DFT results

Compound & Symmetry & Case & Theory & Remark & Result & experiment \\
\hline
(11$\bar{2}$3)-oriented ErTi$_2$Fe$_9$ surface & #166 & - & DFT-r2SCAN & - & surface energy σ 2.38 J m-2 & - \\
Ba$_{17}$SrCr$_{12}$S$_{36}$ & #5 & - & DFT-HSE06 & - & V/N 23.6 A^3/atom & - \\
luzonite Ga3AlAs4 & P-43m & (100) surface & r²SCAN+rVV10 & - & surface energy σ 1.10 J m-2 & - \\
La$_2$Pt$_3$Sn$_5$ & #72 & - & DFT-r2SCAN & - & V/N 23.6 A^3/atom & - \\
B2 RhAl & #221 & - & derived from r²SCAN, and from the RPA on the lowest face (on RPBE's orbitals, with r²SCAN's relaxation) & - & Gb/γ$_s$ with b the interatomic spacing and γ$_s$ from the RPA 12.9 & - \\
Na$_3$CuO$_2$ & #72 & - & DFT-HSE06 & - & computed electronic band gap 2.53 eV & - \\
(001)-oriented Ta$_3$Te$_2$ surface & #115 & - & r²SCAN+D4 & - & surface energy σ 0.16 J m-2 & - \\
ZnInAsTe & #160 & - & a search for surface states (r²SCAN) & may differ on a face or cut of like energy; a narrow gap among heavy atoms, without spin-orbit coupling & computed extension of empty surface states into the gap from the conduction band edge 0.00 eV; computed band gap narrowing due to occupied surface states 0.05 eV; computed part of the energy gap E$_g$ taken up by surface states 0.05 eV & - \\
Cs2AgBiF6 & Fm-3m & - & DFT-r2SCAN & - & energy separation between the CBM and the opposite-spin conduction band edge 0.00 eV; splitting between the lowest and next conduction bands at the conduction band minimum 1.55 eV; smallest energy separation to the next band among states near the valence band maximum 0.47 eV; hole effective mass in the lightest direction 0.95 m₀; hole effective mass in the heaviest direction 0.95 m₀; depth of the highest opposite-spin valence state below the valence band maximum 0.00 eV & - \\
HgBeSe$_2$ & #33 & - & r²SCAN+rVV10 & - & density 6.89 g/cc; decomposition energy (negative if stable) 32 meV per atom; E$_{coh}$ 3.06 eV per atom & - \\
Co$_2$SbO$_6$ & #162 & - & r²SCAN+rVV10 & - & shear modulus 133 GPa; elastic modulus 340 GPa & - \\
GaTa$_3$O$_9$ & #51 & - & HSE06 with spin-orbit coupling where it matters, over all directions & - & electron band mass 0.91 m₀ & - \\
GdSb$_2$O$_4$I & #14 & - & DFT-r2SCAN & the magnetic order is undecided & total magnetic moment per atom 0.00 μ_B/atom & - \\
MnP-type PdGe & - & C at an interstitial site & DFT-r2SCAN & - & interstitial carbon binding energy -3.68 eV; V(host + one C atom) − V(host) 12.6 Å³; difference in total cell magnetic moment (with minus without one interstitial C atom) 0.00 μB & - \\
DyCu5Ga7 & Imm2 & (010) surface & DFT-r2SCAN & - & surface energy σ 1.02 J m-2 & - \\
Zr$_{10}$Si$_3$Sb$_3$H & #189 & no spin & DFT-r2SCAN & - & density 6.72 g/cc; E$_{coh}$ 5.53 eV per atom; DOS at E$_F$ 0.583 per eV per atom & - \\
(110)-oriented Zr$_3$Ge surface & #86 & slab: large & the study of adsorption in HSE06+D4 (starting from r²SCAN's structures) & - & adsorption energy of oxygen from HSE06 with the D4 dispersion correction -2.817 eV & - \\
(11$\bar{2}$6)-oriented ZnSnBiAs surface & #160 & - & RPBE & - & surface energy σ 0.22 J m-2 & - \\
LiCaAs & #62 & neutral Ca monovacancy, Ca-rich & DFT-r2SCAN & - & formation enthalpy 3.77 eV & - \\
tetragonal ZnP$_2$ & - & - & DFT-HSE06 & - & computed electronic band gap 2.13 eV & band gap 2.21 eV (optical spectra) \\
VSe2I2 & C2/m & - & r²SCAN+D4 & - & computed electronic band gap 0.93 eV & - \\
Sc2ZrAg & P4/mmm & (110) surface & DFT-r2SCAN & - & surface energy σ 1.28 J m-2 & - \\
LiCrSi2O6 & C2/c & (110) surface & r²SCAN+U & - & E$_{vac}$ − E$_{VBM}$ 6.26 eV & - \\
Mg$_8$Ge$_7$CAs$_{12}$P$_4$ & #1 & - & r²SCANh & - & computed band gap with SOC 1.72 eV; density 3.94 g/cc; decomposition energy (negative if stable) 109 meV per atom & - \\